Simulation summary

With GFN1-xTB (tight binding), we obtain for Al3PAs2 in Cm an incompressibility of 69 GPa.

Calculations on CaFCl in P63/mmc (+0.75% uniaxial strain along [1-100]) with DFT (PBE) yield a harmonic mean of the directional hole effective masses of 1.401 m₀, an E_strain of 0.125 meV/atom and an applied uniaxial stress (σ > 0 for tension) of 0.283 GPa.

Calculations on Sn5C4Ge in R3m with PET-MAD-S 1.6 (machine-learned potential) (remark: doubtful: it relaxed to a cell whose proportions differ from the given one's by over 8%) yield a ΔEf of 0.72 eV/atom.

Calculations on Pb2Mn2Ca in I4/mmm (spins alternating (110) planes) with DFT (PBE) yield a near-Fermi-level density of states (DOS, window half-width ≈ 0.4 eV) of 0.712 states/eV per atom, a maximum site-projected spin moment of 3.703 Bohr magnetons and an energy relative to the FM-initialized state of -23.26 meV per Mn atom.

Calculations on HgCd3Se2Te2 in Pmm2 (-2% biaxial strain in the (001) plane) with DFT-LDA yield an average volume per atom of 30.0 A^3/atom.

Calculations on Bi2Pd2Eu in P4/nmm with PBE+U yield a ΔEf of -0.58 eV/atom.

With SevenNet-0 (machine-learned potential), we obtain for PbNa2SiO4 in Pmmm (remark: doubtful: it includes the strain energy of another functional's geometry) a ΔEf of -1.51 eV/atom.

With HSE06@PBE, we obtain for GaAlO3 in R3c (+1% uniaxial strain along [0001], other dimensions held) a calculated band gap of 5.58 eV. Measurements on GaAlO3 (alloy, R-3c) find a band gap of 6.45 eV (film, XPS energy-loss onset).